At the rVV10 level, Heusler FeCo$_2$Ge shows an atomic volume of 12.0 Å³ per atom. At the B3LYP level, 1T-zirconium disulfide (No. 164) (remark: it relaxed far from the starting structure) shows an atomic volume of 36.4 Å³ per atom. Experiment gives Ni3Sn4 (C2/m) a volume of 17.86 Å³/atom (diffraction). At the r2SCAN+D3 level, Ni3Sn4 (C2/m) shows an atomic volume of 17.4 Å³ per atom. In experiments on NaVSi2O6 (C2/c), the volume is 10.67 Å³/atom (296 K, diffraction). At the r2SCAN0 level, NaVSi2O6 (C2/c) shows an atomic volume of 10.5 Å³ per atom. When WOF4 (C2/m) is measured, the volume is 14.86 Å³/atom (diffraction). At the optB86b-vdW level, triclinic tungsten oxytetrafluoride (WOF$_4$) (No. 2) shows an atomic volume of 14.5 Å³ per atom. According to DFT-HSE06, chiral clathrate Ba$_6$Ge$_{25}$ has an atomic volume of 25.3 Å³ per atom. In the lab, In (I4/mmm) shows a volume of 26.14 Å³/atom (diffraction). According to r2SCAN+D3, body-centered tetragonal indium has an atomic volume of 25.6 Å³ per atom. At the MS2 level, monoclinic manganese phosphorus trisulfide (MnPS$_3$) (No. 12) shows an atomic volume of 21.8 Å³ per atom. In the lab, SmS (Fm-3m) shows a volume of 23.15 Å³/atom (diffraction). According to RPBE, rock-salt SmS (Fm-3m) (4f electrons in the valence) has an atomic volume of 25.7 Å³ per atom. As measured, Ba6Al4B14O33 (P-1) has a volume of 12.44 Å³/atom (290 K, diffraction). According to SCAN, triclinic Ba$_6$Al$_4$B$_{14}$O$_{33}$ (No. 2) has an atomic volume of 12.5 Å³ per atom. According to r2SCANh, beta-potassium hexafluoroaluminate (No. 87) has an atomic volume of 15.0 Å³ per atom. Experiment gives SnVNi2 (Fm-3m) a volume of 13.74 Å³/atom (diffraction). At the r2SCAN+D3 level, Heusler SnVNi$_2$ (No. 225) shows an atomic volume of 13.4 Å³ per atom. When BaBr2 (Pnma) is measured, the volume is 33.90 Å³/atom (diffraction). According to r2SCAN+rVV10, orthorhombic BaBr2 (Pnma) has an atomic volume of 33.6 Å³ per atom. In experiments on Hg3Tl2Te4 (C2/c), the volume is 31.42 Å³/atom (293 K, diffraction). According to vdW-DF2, monoclinic Hg$_3$Tl$_2$Te$_4$ (No. 15) has an atomic volume of 39.9 Å³ per atom. Measurements on Cr2Zr (Fd-3m) find a volume of 15.65 Å³/atom (diffraction). At the r2SCANh level, C15 Cr$_2$Zr shows an atomic volume of 17.8 Å³ per atom. Experiment gives Hg3Cs2S4 (Ibam) a volume of 29.19 Å³/atom (293 K, diffraction). According to DFT-r2SCAN, orthorhombic Hg$_3$Cs$_2$S$_4$ (No. 72) has an atomic volume of 30.1 Å³ per atom. As measured, TiCu2Rb2S4 (P42/mcm) has a volume of 22.95 Å³/atom (153 K, diffraction). At the revPBE level, tetragonal TiCu$_2$Rb$_2$S$_4$ (No. 132) shows an atomic volume of 24.9 Å³ per atom. As measured, EuO (Fm-3m) has a volume of 17.01 Å³/atom (diffraction). According to PBEsol, at 300 K with vibrations, on the crystal relaxed again in that, rock-salt europium monoxide has an atomic volume of 15.5 Å³ per atom. According to PBE+D3, rhombohedral Al$_2$Li$_3$ (No. 166) has an atomic volume of 15.1 Å³ per atom. In the lab, K2WO4 (C2/m) shows a volume of 18.36 Å³/atom (diffraction). At the LAK level, monoclinic potassium tungstate (K$_2$WO$_4$) (No. 12) shows an atomic volume of 18.0 Å³ per atom. According to optB86b-vdW, half-Heusler CoHfSb has an atomic volume of 18.2 Å³ per atom. In the lab, Mn7SiO12 (I41/acd) shows a volume of 10.19 Å³/atom (diffraction). At the r2SCAN+U level, braunite Mn$_7$SiO$_{12}$ shows an atomic volume of 10.5 Å³ per atom. Measurements on ZnBr2 (I41/acd) find a volume of 29.42 Å³/atom (diffraction). According to HSEsol, tetragonal zinc bromide (ZnBr$_2$) (No. 142) has an atomic volume of 31.7 Å³ per atom. In experiments on NdFeO3 (Pnma), the volume is 11.82 Å³/atom (293 K, diffraction). According to DFT-PBEsol, orthorhombic neodymium orthoferrite (NdFeO$_3$) (No. 62) has an atomic volume of 11.6 Å³ per atom.